First-principles data

Calculations on tetragonal IrV₂Ti₂ [I4/mmm, #139] with r²SCAN yield a D(EF) with spin-orbit interaction of 0.79 per eV per atom and an atomization energy per atom with SOC of 5.47 eV per atom.

Calculations on tetragonal Sn₄Pd₁₅Ti [P4/mmm, #123] with r²SCAN yield a CIELAB lightness L* of 85, a colour parameter a* of -1, a b* coordinate in CIELAB colour space of 4 and a C*ab of 5.

With r²SCAN, we obtain for orthorhombic In₆Mg₅Y [Immm, #71] an incompressibility of 50 GPa.

Calculations on rhombohedral Bi₁₀Te₃ [R3̄m, #166] with r2SCAN+rVV10 yield an interband imaginary permittivity ε″ at 0.5 eV of 53, an interband imaginary permittivity ε″ at 0.75 eV of 40, an interband imaginary permittivity ε″ at 1 eV of 38, an interband imaginary permittivity ε″ at 1.25 eV of 41, an interband imaginary permittivity ε″ at 1.5 eV of 46 and an interband imaginary permittivity ε″ at 2 eV of 51.

With r2SCAN+rVV10, we obtain for monoclinic BiLa₂K₃S₆ [C2/m, #12] a calculated minimum vertical gap between the valence and conduction bands of 3.29 eV and a calculated band gap including spin-orbit coupling of 2.74 eV.

Calculations on rhombohedral ZnRh₂Ba [R3̄m, #166] with r²SCAN yield an incompressibility of 79 GPa.

Experiment gives CaCO3 (R-3c) a formation enthalpy of -1206.9 kJ/mol (calcite). Calculations on calcite CaCO₃ with r²SCAN yield a formation energy per atom of -2.43 eV per atom.

Calculations on tetragonal Zn₂Rh₅Nb [I4/mmm, #139] with r²SCAN yield a volume per atom of 13.9 Å3/atom.

Calculations on monoclinic Ga₂Ba₃Si₄ [C2/m, #12] with r²SCAN yield an elastic stiffness constant C46 of -2.4 GPa.

With r²SCAN, we obtain for orthorhombic SnGaSr₂ [Amm2, #38] an average partial charge on strontium by Bader partitioning of 1.33 e, an average partial charge on gallium by Bader partitioning of -1.16 e and an average partial charge on tin by Bader partitioning of -1.51 e.

With r²SCAN, we obtain for Lu4PdGa12 [Im-3m] a Lu 5d projected DOS at the Fermi level (states/eV per Lu atom) of 0.17, a Lu 4f projected DOS at the Fermi level (states/eV per Lu atom) of 0.002, a Pd 4d projected DOS at the Fermi level (states/eV per Pd atom) of 0.063, a Ga 4s projected DOS at the Fermi level (states/eV per Ga atom) of 0.046 and a Ga 4p projected DOS at the Fermi level (states/eV per Ga atom) of 0.10.

With r²SCAN, we obtain for monoclinic Ga₃InAu [P2₁/m, #11] a 5d-projected electron count per Au site in the occupied bands of 9.5, an EF-referenced center of mass of the occupied Au 5d partial DOS of -5.52 eV, a 5s-projected electron count per In site in the occupied bands of 1.2, an EF-referenced center of mass of the occupied In 5s partial DOS of -4.58 eV, a 5p-projected electron count per In site in the occupied bands of 1.6 and an EF-referenced center of mass of the occupied In 5p partial DOS of -4.03 eV.

Calculations on tetragonal Al₂Sc₂Y [P4/mbm, #127] with r²SCAN yield a distance between nearest aluminum atoms of 2.70 angstrom, a nearest-neighbour Sc–Al distance of 2.92 angstrom and a nearest-neighbour Y–Al distance of 3.22 angstrom.

With r2SCAN+rVV10, we obtain for monoclinic LaNaI₄ [P2/m, #10] an electron effective mass parallel to the layers of 1.7 m₀, a density of states effective mass for electrons of 3.5 m₀, an effective density of states at the conduction band edge at room temperature of 1.6e+20 cm⁻³, a spacing of the two lowest CBs of 0.33 eV, a hole mass of 1.3 m₀ and an in-plane hole effective mass of 2.6 m₀.

Experiment gives NiCO3 (R-3c) a volume of 9.05 Å³/atom (diffraction). With r2SCAN+U, we obtain for orthorhombic NiCO₃ [Pna2₁, #33] a volume per atom of 10.0 Å3/atom.

With r2SCAN+U, we obtain for orthorhombic WFeO₃F₂ [Cmcm, #63] a magnitude of the spin contribution to the iron magnetic moment in the presence of SOC of 3.40 Bohr magnetons.